Benchmark for Na2Ti2Sb2O (I4/mmm)

Lattice constant a. Calculations give 4.146 Å with r²SCAN+D3, 4.187 Å with BEEF-vdW, 4.148 Å with DFT-PBE, 4.207 Å with r²SCAN0, 4.043 Å with DFT (LDA), 4.247 Å with vdW-DF2, 4.204 Å with PBE0, 4.153 Å with SCAN, 4.155 Å with r²SCAN+rVV10, 4.198 Å with DFT-HSE06, 4.168 Å with DFT-r2SCAN, 4.242 Å with B3LYP, 4.089 Å with DFT-PBEsol and 4.117 Å with optB86b-vdW. In the lab it is 4.144 Å.

Lattice constant c. Calculations give 16.6 Å with optB88-vdW, 16.42 Å with r²SCAN+D4, 17 Å with revPBE, 16.44 Å with PBE0, 16.46 Å with DFT-r2SCAN, 16.7 Å with DFT-PBEsol, 16.39 Å with DFT (LDA), 15.91 Å with HSE06+D3, 16.45 Å with HSEsol, 16.68 Å with rVV10, 16.86 Å with DFT-PBE, 16.73 Å with vdW-DF-cx, 16.63 Å with optB86b-vdW and 17.02 Å with RPBE. Measurements give 16.558 Å (anti-K2NiF4 type, 150 K, powder neutron diffraction), 16.56 Å (diffraction) and 16.561 Å.

Debye temperature. Calculations give 280 K with BLYP, 346 K with r²SCAN0, 276 K with DFT-PBEsol, 291 K with revPBE+D3, 285 K with DFT-PBE, 285 K with RPBE, 290 K with PBE+D3, 286 K with rVV10, 193 K with DFT (LDA), 322 K with B3LYP, 334 K with PBE0 and 285 K with revPBE. In the lab it is 209 K (calorimetric, low-temperature heat capacity fit).

Volume. Calculations give 20.72 Å³/atom with DFT-PBE, 20.75 Å³/atom with PBE0, 20.13 Å³/atom with vdW-DF-cx, 20.3 Å³/atom with MS2, 19.94 Å³/atom with DFT-PBEsol, 21.34 Å³/atom with revPBE, 20.05 Å³/atom with AM05, 21.37 Å³/atom with B3LYP, 20.33 Å³/atom with optB88-vdW, 19.13 Å³/atom with DFT (LDA), 20.68 Å³/atom with DFT-HSE06, 19.95 Å³/atom with HSEsol, 20.48 Å³/atom with DFT-r2SCAN and 20.2 Å³/atom with rev-vdW-DF2. In the lab it is 20.40 Å³/atom (diffraction).